DFT results

Ta6Mo [C2/m], (001) surface, 7.2 Å film | DFT (PBE) | work function: 3.82 eV
(100)-oriented rutile-type silica surface, 10.6 Å thick layer | HSE06@PBE | electron affinity: 3.46 eV; vs measured: SiO2 (phase not stated): electron affinity = 0.9 eV
PtNiCu2 [Cm], (010) surface, 4.0 Å film | DFT (PBEsol) (remark: doubtful) | spin polarisation near the Fermi level: -48.61 %
Janus SnSSe [P3m1], sheet, 2 layers | rev-vdW-DF2 | hole mass (harmonic mean over directions): 0.403 m_e
Ge2SiN4 [Cc], neutral N interstitial, 28-atom cell | HSE06@PBE | theoretical gap between filled and empty levels: 1.530 eV | net spin moment of the cell: 1 μB | largest spin moment on one atom: 0.176 μB
Ga₂SeS, ultrathin sheet | DFT (LDA) (remark: doubtful) | ionization energy: 6.00 eV
(100)-oriented face-centered tetragonal indium surface, 11.5 Å thick layer | DFT (LDA) | work function: 4.18 eV; vs measured: In (I4/mmm): work function = 4.12 eV
FeNi₃ [Fm3̄m] | DFT (LDA) | density of states within about 0.4 eV of the Fermi level: 1.410 states/eV per atom | spin polarisation near the Fermi level: -44.68 % | largest spin moment on one atom: 2.785 μB; vs measured: FeNi3 (Pm-3m): ordered moment = 2.97 μB (for Fe, neutron diffraction)
AlIn₃ [Pm3̄m] | DFT (PBE) (remark: doubtful: the cell and its end members may not have kept one structure) | energy of mixing from Al and In in the Fm-3m structure: 124.7 meV/atom
Pt₄SSe₇ [Pm] | r²SCAN+rVV10 | lattice constant a: 5.285 Å | lattice constant b: 7.418 Å | lattice constant c: 6.425 Å | β of the conventional cell: 90.04 °
La₂Cl₃I₃ [Amm2], neutral O at an interstitial site (Oᵢ), 24 atoms per supercell | hybrid DFT (HSE06) | theoretical widest gap near the Fermi level: 2.765 eV | theoretical gap between filled and empty levels: 2.765 eV
Al₄BAs₅ [Imm2] | DFT (PBEsol) | density: 3.923 g/cm³ | mean distance to the nearest neighbour: 2.310 Å | lattice constant a: 3.866 Å | lattice constant b: 19.53 Å | lattice constant c: 5.533 Å | mean distance from As to its nearest neighbour: 2.255 Å
palladium selenite [P2₁/m], ultrathin sheet, 2 layers thick | HSE06@PBE | ionization energy: 6.30 eV
germanium nitride [P31c] | DFT (PBEsol) | lattice constant a: 8.266 Å | lattice constant c: 5.978 Å; vs measured: a = 8.202, c = 5.941 Å (powder)
(100)-oriented Cd₂SeS surface [Pmn2₁], 4.3 Å thick layer | DFT (r2SCAN) | surface energy: 0.34 J/m²
RuSbS [P21/c], (001) surface, 8.6 Å film | hybrid DFT (HSE06) | theoretical band gap: 0.00 eV